[MACE-MPA-0 (machine-learned potential)] strontium hexafluorotitanate (SrTiF6) (R-3m), -2.25% biaxial strain in the (0001) plane, other dimensions held: E(ε) − E(0) = 6.250 meV atom⁻¹, avg. in-plane stress (+ = tension) = -3.499 GPa
[vdW-DF2] YLuO2H2 (P-4m2) (remark: doubtful: it includes the strain energy of another functional's geometry): formation energy per atom = -2.54 eV per atom
[HSE06] Lu3Sb2S (P-3m1): volume = 25.2 Å³ per atom
[LDA] Mg3ZnSTe3 (R3m) (remark: doubtful: it includes the strain energy of another functional's geometry): formation energy per atom = -0.83 eV per atom
[PET-OMAD-S (machine-learned potential)] Mg4Bi2AsPO12 (Amm2), at 1.5 GPa: volume = 12.6 Å³ per atom
[OFR2] B2 AuZn (Pm-3m): volume = 15.4 Å³ per atom [measured: volume 16.23 Å³/atom (diffraction)]
[HSE06] V3MoW (Cmcm): formation energy per atom = -0.09 eV per atom
[LDA] ZrAuSn2 (P4/mmm): electronic density of states near the Fermi level (within about 0.2 eV) = 0.491 states/eV per atom, average band velocity magnitude at EF = 5.518 10⁵ m/s